crystal & symmetry & system & theory & remark & result & observed \\
\hline
triclinic F13Li3S2Tl12 & P1, No. 1 & near configuration & GGA-PBEsol & doubtful: the cells may differ in a second way, such as a distortion that only some of them made, so their differences needn't come from the stated change & defect pairing energy (negative when pairing is favourable) -2.913 eV & - \\
(100)-oriented tetragonal As2Ba4O surface & I4mm, No. 107 & film thickness 10.1 Å & SCAN+rVV10 & - & electron affinity (EA) 1.47 eV & - \\
Pt & - & (10-10) thin film, approximately 10 Å thick, with Rh on the outermost Pt sites & HSE & - & electron work function 4.90 eV & - \\
monoclinic Co3Mo2NiSi6 & Pm, No. 6 & - & MACE-MPA-0 (machine-learned potential) & - & VRH shear modulus G 67.72 GPa; isotropic Young's modulus in the Voigt–Reuss–Hill (VRH) scheme 181.1 GPa; largest normal-mode wavenumber at the simulation cell's Brillouin-zone center 353.1 1/cm; enthalpy of mixing ΔH_mix from the R3m end members MoNi2Si3 and MoCo2Si3 -14.47 meV atom⁻¹; Poisson's ratio (Hill) 0.337; longitudinal wave velocity of the polycrystalline aggregate 6.794 km/s & - \\
PdScSi & - & (11-20) thin film, slab thickness of about 11 Å, surface indexed in the ordered cell & vdW-DF3-opt1 & - & electron work function 4.36 eV & - \\
RhNi2Pt2 & C2/m & - & GGA-PBEsol & - & E_form -0.03 eV atom⁻¹ & - \\
γ-InSe & - & two-dimensional crystal, 1L & HSE06+D3 & - & electron affinity (EA) 4.10 eV & InSe (layered, R3m): electron affinity 4.45 eV (few layers) \\
(11-20)-oriented trigonal BaO6RhTa surface & P312, No. 149 & film thickness 10.5 Å & LDA & doubtful: it includes the strain energy of another functional's geometry & γ_surf 0.87 J m-2 & - \\
(100)-oriented orthorhombic Hg2MgTe3 surface & Cmc2_1, No. 36 & film thickness 13.7 Å & HSE & - & theoretical lowest direct band-gap energy E_dir 1.796 eV & - \\
trigonal Au2MgSrZn2 & P-3m1, No. 164 & - & PET-OMAD-S (machine-learned potential) & - & C44 21.94 GPa; Poisson's ratio (Hill) 0.312; longitudinal wave velocity of the polycrystalline aggregate 3.392 km/s; transverse sound velocity vt of the polycrystalline aggregate 1.774 km/s; Debye temperature (elastic) 215.9 K & - \\
monoclinic AgInSe3Zn & Cm, No. 8 & - & SevenNet-0 (machine-learned potential) & - & VRH shear modulus G 11.54 GPa; isotropic Young's modulus in the Voigt–Reuss–Hill (VRH) scheme 31.91 GPa; Poisson's ratio (Hill) 0.382; longitudinal wave velocity of the polycrystalline aggregate 3.366 km/s; transverse sound velocity vt of the polycrystalline aggregate 1.471 km/s; Debye temperature (elastic) 164.4 K & - \\
cubic HfMo4Sc & F-43m, No. 216 & neutral molybdenum-on-hafnium antisite defect, 24-atom simulation cell, with respect to the elemental phases & PET-MAD-S 1.6 (machine-learned potential) & - & formation enthalpy 1.35 eV & - \\
PtNi2 & - & (010) film, about 11 Å thick, with Pd for the outermost Ni & r²SCAN & - & net magnetic moment μ 0.62 μB per atom & - \\
rock-salt InAs & Fm-3m & - & PET-MAD-S 1.6 (machine-learned potential) & - & E_form -0.14 eV atom⁻¹ & InAs (F-43m): formation enthalpy -0.304 eV/atom (298 K) \\
tetragonal B2CuRh5Sc2 & P4/mbm, No. 127 & iron atom occupying a copper lattice site, 1 of 4 replaced & r2SCAN+rVV10 & - & substitutional energy -0.32 eV & - \\
trigonal C3Si5 & P3m1, No. 156 & neutral native carbon interstitial, periodic cell with 32 atoms & r²SCAN & - & density of electronic states g(E) within roughly 0.4 eV on either side of the Fermi level 0.129 states/eV per atom & - \\